CaF$_{2}$ (110) grown on ZnF$_{2}$ (110) by r2SCAN+rVV10 with HSE06 band edges -> valence band offset of the film with respect to the substrate -0.517 eV, conduction band offset of the film with respect to the substrate 2.82 eV
CdO (100)/MgWO$_{4}$ (11-1) interface, coincidence cell 2 by r2SCAN+rVV10 -> work of separation 1.05 J/m2, minimum atom–atom distance between film and substrate 1.97 Å, interface dipole barrier -1.80 eV
Fm-3m Au(111) on F-43m ZnSe(111)B, fit 4 by r2SCAN+rVV10 -> minimum atom–atom distance between film and substrate 2.46 Å, interface dipole barrier 0.179 eV
bilayer with MoTe$_{2}$ on top of PtSeS by r2SCAN+rVV10 -> binding energy E$_{b}$ 16.3 meV Å⁻², separation between the two sheets 3.57 Å, interfacial dipole step ΔV -0.261 eV
Zn$_{x}$Cd$_{1-x}$Se (x = 0.25)/MgSe$_{1-x}$Te$_{x}$ (x = 0.75) heterostructure, pseudomorphic on GaSb(001) by HSE06+SOC -> conduction band offset of the second layer with respect to the first layer 1.42 eV, valence band offset of the first layer with respect to the second layer -0.112 eV, calculated bandgap of the first layer 1.45 eV, calculated bandgap of the second layer 2.76 eV
BaF$_{2}$ (110) grown on ZrSiO$_{4}$ (100) by r2SCAN+rVV10 with HSE06 band edges -> valence band offset of the film with respect to the substrate -1.50 eV, conduction band offset of the film with respect to the substrate 0.846 eV
rhombohedral LaAlO$_{3}$ (10-14) grown on Si (110) by r2SCAN+rVV10 with HSE06 band edges -> valence band offset of the film with respect to the substrate -4.40 eV, conduction band offset of the film with respect to the substrate -0.275 eV; vs expt.: the interface of Si with LaAlO3: valence band offset = 3.1 eV (Si's edge is the higher, film); the interface of Si with LaAlO3 (amorphous): conduction band offset = 1.8 eV (LaAlO3's edge is the higher, derived from valence band offset with 6.2 eV gap)
Y$_{2}$O$_{4}$ [P3$_{1}$21] by B3LYP -> mean atomic volume 13.1 Å³/atom; vs expt.: Y2O4 (P21/c): volume = 17.16 Å³/atom (diffraction)
Cmcm TiSi2(010) on Fm-3m Na2Te(111) by r2SCAN+rVV10 (remark: this method failed a lab check: work of separation) -> work of separation 0.564 J/m2
AlGaN$_{2}$ (010) [wurtzite (10-10)] with a NbAu$_{2}$ (10-11) overlayer by r2SCAN+rVV10 with HSE06 band edges (remark: this method failed a lab check: a barrier's change between two metals on one substrate) -> electron barrier height 1.98 eV, hole barrier height 2.41 eV
LiF (100) grown on Ge (100) by r2SCAN+rVV10 with HSE06 band edges -> valence band offset of the film with respect to the substrate -5.83 eV, conduction band offset of the film with respect to the substrate 5.35 eV
AuSn (10-10)/KCl (100) interface, coincidence cell 2 by r2SCAN+rVV10 -> minimum atom–atom distance between film and substrate 2.96 Å, interface dipole barrier 1.03 eV
CdSe (000-1)–Bi interface by r²SCAN -> areal energy density of the interface 0.498 J/m2
ZnO (11-20) grown on Si (100) by r2SCAN+rVV10 with HSE06 band edges -> valence band offset of the film with respect to the substrate -2.11 eV, conduction band offset of the film with respect to the substrate -0.708 eV; vs expt.: the interface of ZnO with Si: valence band offset = 3.37 eV (Si's edge is the higher, film, B-doped hydrogenated microcrystalline Si on Al-doped ZnO, corrected for band bending, hard X-ray photoelectron spectroscopy)
WC (10-10)/Nb$_{3}$Pt (110) interface by r2SCAN+rVV10 -> work of separation 5.48 J/m2, minimum atom–atom distance between film and substrate 2.06 Å, Φ(film) − Φ(substrate) 1.31 eV
AlF$_{3}$ (01-12) grown on tetragonal ZrO$_{2}$ (100) by r2SCAN+rVV10 with HSE06 band edges -> valence band offset of the film with respect to the substrate -7.15 eV, conduction band offset of the film with respect to the substrate -2.10 eV